Calculated properties

With rev-vdW-DF2, we obtain for a free-standing 2D crystal of GeBi$_2$Te$_4$ (space group R$\bar{3}$m) (1L nanosheet) an ionisation energy of 5.37 eV.
Calculations on the (11-20) surface of In5P3As2 (space group R3m) (6.3 Å film) with GGA-PBEsol yield an ionisation energy of 5.09 eV.
Calculations on a free-standing 2D crystal of rhombohedral molybdenum(IV) sulfide (1L nanosheet) with vdW-DF2 yield an ionisation energy of 6.18 eV. As measured, MoS2 (2H monolayer, P63/mmc) has an ionisation energy of 6.02 eV (monolayer, UPS).
With DFT-LDA, we obtain for a sheet of W3MoS8 (space group Cm) (1 layer) an ionisation energy of 6.10 eV.